DFT results

[HSE06] intermetallic SrAuBi (F-43m): mean atomic volume = 30.2 Å^3/atom; vs experiment: SrAuBi (P63/mmc): volume 28.80 Å³/atom (diffraction)